- Mg2SnGeN4 in Pmn21, In substituting for Sn, 1 in 4: DFT (LDA) (remark: doubtful: the moment doesn't fit the electron count, so bands are partly filled on this k-mesh) computed widest gap near the Fermi level 1.475 eV, computed gap between filled and empty levels 0.000 eV
- Li$_{3}$SbO$_{4}$ (lithium orthoantimonate) in #13: DD-r2SCANH computed widest gap near the Fermi level 6.359 eV, computed gap between filled and empty levels 6.359 eV
- Bi$_{2}$O$_{2}$Se (bismuth oxyselenide) in #139, bismuth-site gallium (Ga$_{Bi}$), 1 in every 10 substituted: mBEEF computed widest gap near the Fermi level 0.899 eV, computed gap between filled and empty levels 0.899 eV
- EuF3 in Pnma, Ti substituting for Eu, 12.5% Ti: DFT-PBEsol computed widest gap near the Fermi level 1.696 eV, computed gap between filled and empty levels 0.000 eV
- Rb3MgH5 in I4/mcm: r2SCAN+D4 computed widest gap near the Fermi level 3.449 eV, computed gap between filled and empty levels 3.449 eV
- KH3Cu2S2O10 in C2/m, neutral S interstitial, 36-atom cell: LDA+U computed widest gap near the Fermi level 1.583 eV, computed gap between filled and empty levels 0.000 eV
- InGaB$_{2}$P$_{4}$ in #38, indium-site hafnium (Hf$_{In}$), 1 in every 4 substituted: DFT-HSE06 computed widest gap near the Fermi level 0.710 eV, computed gap between filled and empty levels 0.000 eV
- ordered GaTe$_{0.5}$S$_{0.5}$, neutral sulfur-site vacancy (V$_{S}$) in a sheet, calculated in a cell of 48 atoms: DFT-HSE06 computed widest gap near the Fermi level 1.278 eV, computed gap between filled and empty levels 1.278 eV
- K$_{2}$MgC$_{2}$O$_{6}$ in #166: MS-PBEl computed widest gap near the Fermi level 4.771 eV, computed gap between filled and empty levels 4.771 eV
- Ag3TeSe3Br in R3m, As substituting for Se, 1 in 12: DFT-HSE06 (remark: doubtful) computed widest gap near the Fermi level 0.930 eV
- FrLiWO$_{4}$ in #82, lithium-site cadmium (Cd$_{Li}$), 1 in every 4 substituted: DFT-r2SCAN computed widest gap near the Fermi level 3.777 eV, computed gap between filled and empty levels 0.314 eV
- Ba$_{2}$SiS$_{4}$ (barium thiosilicate) in #11: r2SCAN+rVV10 computed widest gap near the Fermi level 3.533 eV, computed gap between filled and empty levels 3.533 eV
- NbVO5 in Pnma, Mn substituting for Nb, 1 in 4: DD-PBE0 computed widest gap near the Fermi level 1.687 eV, computed gap between filled and empty levels 1.321 eV, net spin moment of the cell 2 μB, largest spin moment on one atom 2.522 μB
- TiS3 in P21/m, W substituting for Ti, 1 in 8: HSE06+D3(BJ) (remark: doubtful) computed widest gap near the Fermi level 0.646 eV; vs measured: TiS3 (P21/m): optical gap = 1.07 eV (at an unstated temperature, from the photocurrent's spectrum, on interconnected ribbons)
- Ga$_{2}$AlB$_{2}$P$_{5}$ in #8, gallium-site tin (Sn$_{Ga}$) (site 2 of 2), 1 in every 10 substituted: r2SCAN+SOC computed widest gap near the Fermi level 0.960 eV, computed gap between filled and empty levels 0.000 eV
- Cs$_{3}$YF$_{6}$ in #2: DD-r2SCANH computed widest gap near the Fermi level 11.43 eV, computed gap between filled and empty levels 11.43 eV